DFT results

Within r²SCAN, NiTiSi₄ (Amm2, no. 38) is found to have a lattice parameter a of 3.583 angstrom, a unit-cell edge length b of 3.534 angstrom, a unit-cell edge length c of 12.54 angstrom, a volumetric mass density of 4.576 g cm⁻³, a mean nearest-neighbour (NN) spacing of 2.441 angstrom and a minimum first-shell distance around Ni of 2.416 angstrom.
Within PBEsol, Nb7Co6 (R-3m) is found to have a lattice parameter a of 4.912 angstrom, a unit-cell edge length c of 25.74 angstrom, a volumetric mass density of 9.297 g cm⁻³, a mean nearest-neighbour (NN) spacing of 2.514 angstrom, a minimum first-shell distance around Nb of 2.487 angstrom and a d_max from Nb to its first coordination shell of 3.120 angstrom.
SnMnBa₂O₆ (P-3m1, no. 164) (-0.5% uniaxial strain along [0001]) was studied in PBE, where its lattice parameter a equals 5.899 angstrom, its unit-cell edge length c equals 5.247 angstrom, its volumetric mass density equals 5.715 g cm⁻³, its mean nearest-neighbour (NN) spacing equals 2.136 angstrom, its minimum first-shell distance around Sn equals 2.102 angstrom and its d_max from Sn to its first coordination shell equals 2.102 angstrom.
Within PBE, CuAgS₂ (P2₁/c, no. 14) (-0.75% biaxial strain in the (001) plane) is found to have a lattice parameter a of 5.556 angstrom, a unit-cell edge length b of 4.698 angstrom, a unit-cell edge length c of 6.131 angstrom, a volumetric mass density of 4.992 g cm⁻³, a mean nearest-neighbour (NN) spacing of 2.317 angstrom and a minimum first-shell distance around S of 2.273 angstrom.
Within PBEsol, Pd2GeSi (Pmn21) (+1% biaxial strain in the (100) plane) is found to have a lattice parameter a of 3.414 angstrom, a unit-cell edge length b of 5.745 angstrom, a unit-cell edge length c of 6.217 angstrom, a volumetric mass density of 8.541 g cm⁻³, a mean nearest-neighbour (NN) spacing of 2.470 angstrom and a minimum first-shell distance around Si of 2.432 angstrom.
Within PBEsol, ordered InAs₀.₇₅Sb₀.₂₅ (Cm, no. 8) (-1.6% uniaxial strain along [100]) is found to have a lattice parameter a of 14.30 angstrom, a unit-cell edge length b of 4.395 angstrom, a unit-cell edge length c of 7.634 angstrom, a volumetric mass density of 5.659 g cm⁻³, a mean nearest-neighbour (NN) spacing of 2.644 angstrom and a minimum first-shell distance around In of 2.613 angstrom.
Within PBEsol, Ag₃InO₂ (Cmce, no. 64) is found to have a lattice parameter a of 6.272 angstrom, a unit-cell edge length b of 7.765 angstrom, a unit-cell edge length c of 9.118 angstrom, a volumetric mass density of 7.036 g cm⁻³, a mean nearest-neighbour (NN) spacing of 2.090 angstrom and a minimum first-shell distance around Ag of 2.046 angstrom.
ilmenite-type MgGeO₃ (R-3, no. 148) was studied in PBEsol, where its lattice parameter a equals 4.962 angstrom, its unit-cell edge length c equals 13.76 angstrom, its volumetric mass density equals 4.923 g cm⁻³, its mean nearest-neighbour (NN) spacing equals 1.902 angstrom, its minimum first-shell distance around Ge equals 1.872 angstrom and its d_max from Ge to its first coordination shell equals 1.959 angstrom. In experiments on it, a = 4.937, c = 13.741 Å (298 K, X-ray powder diffraction) and the density is 4.97 g/cm³ (ilmenite).
Within PBEsol, Ag₅FBr₄ (I4/mmm, no. 139) (at 3 GPa) is found to have a lattice parameter a of 8.939 angstrom, a unit-cell edge length c of 5.367 angstrom, a volumetric mass density of 6.799 g cm⁻³, a mean nearest-neighbour (NN) spacing of 2.506 angstrom, a minimum first-shell distance around Br of 2.645 angstrom and a d_max from Br to its first coordination shell of 2.784 angstrom.
V₃HfO₈ (Pmmm, no. 47) was studied in PBEsol, where its lattice parameter a equals 2.944 angstrom, its unit-cell edge length b equals 6.507 angstrom, its unit-cell edge length c equals 6.526 angstrom, its volumetric mass density equals 6.101 g cm⁻³ and its mean nearest-neighbour (NN) spacing equals 1.927 angstrom.
Within r²SCAN, VNb₃O₈ (Cmmm, no. 65) (-3% uniaxial strain along [010]) (remark: not the ground state) is found to have a lattice parameter a of 6.684 angstrom, a unit-cell edge length b of 6.564 angstrom, a unit-cell edge length c of 6.165 angstrom, a volumetric mass density of 5.620 g cm⁻³, a mean nearest-neighbour (NN) spacing of 1.978 angstrom and a minimum first-shell distance around O of 1.924 angstrom.
Within PBEsol, OsMg₂H₆ (Fm-3m, no. 225) (-1% biaxial strain in the (111) plane) is found to have a lattice parameter a of 6.581 angstrom, a volumetric mass density of 5.707 g cm⁻³, a mean nearest-neighbour (NN) spacing of 1.832 angstrom, a minimum first-shell distance around H of 1.694 angstrom, a d_max from H to its first coordination shell of 1.694 angstrom and a strain perpendicular to the (111) plane of 0.560 %. In the lab, unstrained OsMg2H6 (K2PtCl6 type, Fm-3m) shows a = 6.683 Å (powder, X-ray and neutron diffraction).
ordered Hf₀.₅Zr₀.₅N (P4/nmm, no. 129) (+2% biaxial strain in the (001) plane) was studied in PBE, where its lattice parameter a equals 3.291 angstrom, its unit-cell edge length c equals 9.061 angstrom, its volumetric mass density equals 10.07 g cm⁻³, its mean nearest-neighbour (NN) spacing equals 2.242 angstrom, its minimum first-shell distance around Hf equals 2.219 angstrom and its d_max from Hf to its first coordination shell equals 2.328 angstrom.
ZnNiN₂Cl₂ (Amm2, no. 38) (at 4 GPa) was studied in rev-vdW-DF2, where its lattice parameter a equals 3.398 angstrom, its unit-cell edge length b equals 3.240 angstrom, its unit-cell edge length c equals 15.41 angstrom, its volumetric mass density equals 4.365 g cm⁻³, its mean nearest-neighbour (NN) spacing equals 1.975 angstrom and its minimum first-shell distance around Cl equals 1.962 angstrom.
rhombohedral GeSe (R3m) (+2% biaxial strain in the (0001) plane) was studied in PBEsol, where its lattice parameter a equals 3.998 angstrom, its unit-cell edge length c equals 9.609 angstrom, its volumetric mass density equals 5.679 g cm⁻³, its mean nearest-neighbour (NN) spacing equals 2.703 angstrom, its minimum first-shell distance around Ge equals 2.703 angstrom and its d_max from Ge to its first coordination shell equals 2.924 angstrom. Experimentally, unstrained GeSe (R3m) has c = 10.01 Å (powder XRD). Experimentally, unstrained GeSe (orthorhombic, Pnma) has a density of 5.52 g/cm³.
Within PBE+U, VAg₂O₂F (P-1, no. 2) is found to have a lattice parameter a of 3.087 angstrom, a unit-cell edge length b of 3.090 angstrom and a unit-cell edge length c of 20.07 angstrom.